DFT results

FeAl in Pm-3m | MEAM (force field) | mean atomic volume 12.4 Å3/atom [experimental value: volume = 12.32 Å³/atom (diffraction)]
ordered Ge0.75Si0.25 in No. 156, neutral germanium vacancy defect (VGe) (site 5 of 6), supercell of 32 atoms, under germanium-rich conditions | r2SCAN meta-GGA (remark: doubtful) | defect formation energy 2.61 eV
BaMn2Sb2 in No. 139, strontium replacing barium (SrBa), 1 of 5 replaced | PET-OMat-S (machine-learned potential) (remark: doubtful: it relaxed to a cell whose proportions differ from the given one's by over 8%) | substitution energy E_sub 0.32 eV
Ti7NiSi8 in No. 8, neutral silicon vacancy defect (VSi) (site 6 of 6), 32-atom cell, μi = μi(pure element) | PET-OMAD-S (machine-learned potential) | defect formation energy 2.24 eV